Computed values

When HfO2 (P21/c) is measured, the formation enthalpy is -1117 kJ/mol (298 K). With r2SCAN+rVV10, we obtain for monoclinic hafnium dioxide (P21/c, no. 14) (remark: doubtful: it includes the strain energy of another functional's geometry) a formation energy per atom of -3.99 eV per atom. Experiment gives NdSb (Fm-3m) a volume of 31.82 Å³/atom (diffraction). With SevenNet-0 (machine-learned potential), we obtain for NdSb (I4/mmm) a cell volume per atom of 32.9 Å3/atom. With SCAN, we obtain for tetragonal Al2PSb (P-4m2, no. 115) a cell volume per atom of 24.5 Å3/atom. With r2SCAN+D3(BJ)-ATM, we obtain for trigonal Te (P3221) a frequency of the lowest Γ-point optical mode (negative values denote imaginary frequencies) of 86.80 cm^-1. Calculations on trigonal Sc2InGaO6 (P-3m1, no. 164) (+2% biaxial strain in the (0001) plane) with GW (G0W0 from PBE) yield a theoretical minimum direct energy gap of 3.068 eV. With GFN1-xTB (tight binding), we obtain for rhombohedral Ti8C5 (R-3m, no. 166) (+1.5% biaxial strain in the (0001) plane) a cell volume per atom of 12.0 Å3/atom. Calculations on orthorhombic SnMgO2 (Imma, no. 74) (+3% biaxial strain in the (001) plane) with rev-vdW-DF2 yield a strain energy of 16.31 meV atom⁻¹ and a mean in-plane normal stress in the tension-positive convention of 5.220 GPa. With GGA-PBE, we obtain for cubic Al3In (Pm-3m, no. 221) an a of 4.252 angstrom, a density of 4.228 g/cm³, an avg. NN distance rNN of 3.007 angstrom, a shortest center-to-vertex distance in the In coordination polyhedron of 3.007 angstrom and a maximum first-shell bond length around indium of 3.007 angstrom. In experiments on CsO2 (I4/mmm), the volume is 24.55 Å³/atom (diffraction). With GGA-PBEsol, we obtain for tetragonal caesium superoxide a cell volume per atom of 22.2 Å3/atom. With GGA-PBEsol, we obtain for Cu4PbP10 (R3m) (remark: doubtful: the gap is so narrow that the bands may be inverted) an electron effective mass of 0.19 m_0. Calculations on orthorhombic CsSnClI2 (Pmmm, no. 47) with GGA-PBE yield a theoretical minimum direct energy gap of 1.801 eV. With PBE0@PBE, we obtain for α-calcium pentafluoroaluminate (+3% shear strain between [001] and [010]) a theoretical bandgap of 10.17 eV. With GGA-PBEsol, we obtain for orthorhombic Pd2GeSi (Pmn21, no. 31) (+0.75% uniaxial strain along [001]) an electronic density of states near the Fermi level (within about 0.2 eV) of 0.259 states/eV per atom, a strain energy of 0.204 meV atom⁻¹ and a uniaxial stress (tension positive) of 0.794 GPa. Calculations on monoclinic GeC3O8 (C2, no. 5) with AM05 yield an electron effective mass of 0.90 m_0. With GGA-PBE, we obtain for trigonal PbSi5C3Ge3 (P3m1, no. 156) (+1.5% uniaxial strain along [1-100]) an electronic density of states near the Fermi level (within about 0.4 eV) of 0.101 states/eV per atom. With LDA, we obtain for tetragonal Fe2CoNi (P4/mmm, no. 123) a net magnetic moment μ of 1.34 μ_B/atom.